Calculated properties

At the DFT (LDA) level, the (11-20) surface of Mg2AsI (R3m) (8.8 Å film) shows a computed band gap of 1.19 eV.
According to PBE0, the point defect Br_Se (site 2 of 3) in Hf1 S1 Se3 Sn1 (P3m1) (16.7% Br) has a computed gap between the highest occupied and lowest unoccupied levels of 0.000 eV.
According to DFT (LDA), Ag5Cu2Al5 (P3m1) has an electronic density of states near the Fermi level (within about 0.4 eV) of 0.355 states/eV per atom.
According to DFT-PBEsol, I1 K1 Pt1 S6(11-20) (P312) (9.2 Å film) has a specific surface energy of 0.14 J m⁻².
According to PW91, B1 indium mononitride has an average volume per atom of 13.0 Å³ per atom. In the lab, InN (P63mc) shows a volume of 15.39 Å³/atom (diffraction).
At the DFT (LDA) level, Co1 O2 Zn1 (R-3m) (remark: not the ground state) shows an electronic density of states near the Fermi level (within about 0.4 eV) of 0.578 states/eV per atom, a DOS spin polarization near EF of -97.13 % and a maximum spin magnetic moment on a single atom of 2.557 μB.
According to DFT (LDA), Cu2Sb-type manganese aluminum germanide(100) (3.8 Å film) has an electronic density of states near the Fermi level (within about 0.2 eV) of 0.865 states/eV per atom, a DOS spin polarization near EF of -52.27 % and a maximum spin magnetic moment on a single atom of 3.348 μB.
At the DFT-PBE level, the point defect V_N[0] in willemite-II trisilicon tetranitride (I-43d) (28-atom cell, N-rich) (remark: doubtful) shows an E_form of 5.00 eV.
According to DFT-PBE, L12 PtNi₃(111) (Pm-3m) (6.3 Å film) has a specific surface energy of 1.77 J m⁻².
At the TPSS level, the point defect V_S[0] in O1 S1 Sn1 (P2₁3) (24-atom cell) shows a computed gap between the highest occupied and lowest unoccupied levels of 0.189 eV.
At the DFT-PBEsol level, the point defect C_P in a sheet of Br1 Ge2 P1 (under +2% of biaxial strain in its plane, 1 in 8) shows a substitution energy of 2.35 eV.
According to DFT (LDA), Al1 Ga1 P3 Tl1(010) (Imm2) (4.0 Å film) (remark: doubtful: it includes the strain energy of another functional's geometry) has a specific surface energy of 0.72 J m⁻².
According to DFT-PBE, Ge2HfSiN4O2 (P1) has an average volume per atom of 15.2 Å³ per atom.
According to DFT-r2SCAN, Pb2 S1 Se1 (R-3m) has a computed band gap of 0.55 eV. When PbS0.5Se0.5 (alloy, Fm-3m) is measured, the band gap is 0.33 eV (300 K).
At the DFT-PBE level, C2 Ti1 W1(11-20) (P-6m2) (3.6 Å film) (remark: doubtful: it includes the strain energy of another functional's geometry) shows a specific surface energy of 2.02 J m⁻².
At the PET-OMat-S (machine-learned potential) level, Ni1 Pt1 V1 (Imm2) shows a Hill-averaged shear modulus GH of 94.29 GPa and a Young's modulus (Voigt–Reuss–Hill average) of 247.8 GPa.